Calculated properties

iron monoboride [Cmcm, orthorhombic] | r2SCAN meta-GGA | lattice constant a: 2.902 Å | lattice constant b: 7.598 Å | lattice constant c: 2.924 Å [expt.: a = 2.951, b = 7.564, c = 2.953 Å (powder, X-ray diffraction, on the paper's own axes)]
(100) Ni2PdCo surface [I-4m2, tetragonal], 5.4 Å film | r2SCAN meta-GGA | largest spin moment on one atom: 2.179 μB
ordered Cd0.25Hg0.75Te [Pmn2_1, orthorhombic], bismuth atom occupying a tellurium lattice site (site 2 of 3), 1 in 16 | vdW-DF3-opt1 | substitution energy: 1.2 eV
(10-10) InAg surface [P6/mmm, hexagonal], 8.2 Å film | HSE06 hybrid DFT | computed band gap: 0.0 eV
ZnPSeS2, neutral selenium antisite on the phosphorus site in a sheet, 30-atom cell | DFT-LDA (remark: doubtful: the cell, or its vacuum, may be too small for this result) | work function: 5.4 eV
SnPdNi3Ag [R3m, rhombohedral] | GAM | density of states within about 0.4 eV of the Fermi level: 1.168 states/eV per atom
SnInNi6 [P-6m2, hexagonal], palladium atom occupying a nickel lattice site (site 2 of 2), 1 in 18 | HSE06 hybrid DFT (remark: doubtful: it includes the strain energy of another functional's geometry) | substitution energy: -0.5 eV
(001) MoW6Ta5 surface [Immm, orthorhombic], 6.8 Å film | HSE06 hybrid DFT | computed band gap: 0.0 eV